Task: estimate the r2SCAN result for trigonal PbBaTeO6 in P312, No. 149.
Answer: V/N 16.6 Å³ per atom

Task: estimate the r²SCAN+rVV10 result for orthorhombic TaNSe in Pmmn, No. 59.
Answer: V/N 18.6 Å³ per atom

Task: estimate the r²SCAN+rVV10 result for cubic strontium disilicide.
Answer: V/N 23.1 Å³ per atom
When it is measured, the volume is 23.26 Å³/atom (diffraction).

Task: estimate the r²SCAN+rVV10 result for monoclinic ReCsBr4 in C2/c, No. 15.
Answer: V/N 32.4 Å³ per atom
Experiment gives ReCsBr4 (Pbca) a volume of 34.55 Å³/atom (diffraction).

Task: estimate the r2SCAN result for trigonal Ti3C2 in P-3m1, No. 164.
Answer: V/N 12.1 Å³ per atom

Task: estimate the HSE06 result for rhombohedral NbCd2LuO6 in R-3, No. 148.
Answer: V/N 13.2 Å³ per atom

Q: What does r2SCAN give for tetragonal GeV4O10 in P4_2/mnm, No. 136?
A: The V/N is 9.7 Å³ per atom.

Q: What does r2SCAN give for monoclinic LiBPO4F in P2_1, No. 4?
A: The V/N is 11.4 Å³ per atom.

Q: What does r²SCAN+rVV10 give for rhombohedral Mg5GeAs2 in R-3m, No. 166?
A: The V/N is 21.1 Å³ per atom.

Task: estimate the r²SCAN+rVV10 result for rhombohedral MgSn2B2O6 in R-3, No. 148.
Answer: V/N 13.5 Å³ per atom

Task: estimate the r²SCAN+rVV10 result for chalcopyrite FeAgSe2.
Answer: V/N 23.6 Å³ per atom

Task: estimate the r2SCAN result for trigonal Zn4NaAs3 in P-3m1, No. 164.
Answer: V/N 20.6 Å³ per atom
Experimentally, Zn4NaAs3 (R-3m) has a volume of 20.61 Å³/atom (200 K, diffraction).

Task: estimate the r²SCAN+rVV10 result for orthorhombic MnCuSeI in Pmm2, No. 25.
Answer: V/N 24.9 Å³ per atom

Task: estimate the r²SCAN+rVV10 result for monoclinic PdB2S4 in C2/m, No. 12.
Answer: V/N 18.8 Å³ per atom

Q: What does PBE give for rhombohedral palladium(II,IV) fluoride (PdF3) in R-3, No. 148?
A: The V/N is 14.0 Å³ per atom.
Experimentally, PdF3 (R-3c) has a volume of 12.78 Å³/atom (diffraction).

Q: What does r2SCAN give for orthorhombic In2NiLu in Cmcm, No. 63?
A: The V/N is 19.8 Å³ per atom.

Task: estimate the r2SCAN result for PdAs in Fm-3m.
Answer: V/N 17.5 Å³ per atom

Q: What does rev-vdW-DF2 give for triclinic barium hexafluorophosphate (Ba(PF6)2) in P-1, No. 2?
A: The V/N is 13.7 Å³ per atom.

Task: estimate the r2SCAN result for ScNi4Sn in F-43m.
Answer: V/N 13.3 Å³ per atom
When ScNi4Sn (F-43m) is measured, the volume is 13.67 Å³/atom (diffraction).

Q: What does r2SCAN give for orthorhombic lithium hexahydroaluminate (Li3AlH6) in Pnn2, No. 34?
A: The V/N is 8.6 Å³ per atom.
Experiment gives Li3AlH6 (R-3) a volume of 8.94 Å³/atom (diffraction).

Q: What does r²SCAN+rVV10 give for tetragonal tantalum oxytrifluoride (TaOF3) in P-4, No. 81?
A: The V/N is 13.0 Å³ per atom.

Q: What does r2SCAN give for hexagonal AcPO4 in P6_222, No. 180?
A: The V/N is 17.6 Å³ per atom.

Q: What does r²SCAN+rVV10 give for rhombohedral BeZnS2 in R3m, No. 160?
A: The V/N is 16.9 Å³ per atom.

Q: What does r2SCAN give for Y3Co2Ge3 in Cmcm?
A: The V/N is 19.1 Å³ per atom.